We ran HSE06+D3 on C13H6Cl2N3O2 [P21/c] ((001) biaxial strain, ε = -1.5%) and found that its theoretical Eg (direct) is 1.201 eV. When lutetium fluoride (LuF3) [Pmmn] (using the LaF3 cell parameters) is calculated with hybrid DFT (HSE06), the electron band mass is 0.50 m_0. When unstrained C4H8N10O8 (P-1) is measured, the volume is 9.79 Å³/atom (296 K, diffraction). We ran r2SCAN+D3(BJ) on C4H8N10O8 [P-1] (+3% biaxial strain in the (001) plane) and found that its volume is 9.7 Å^3/atom. We ran vdW-DF-cx on AgCu2AlTe4 [I-42m] and found that its DOS near EF (about ±0.2 eV) is 0.645 states/eV per atom.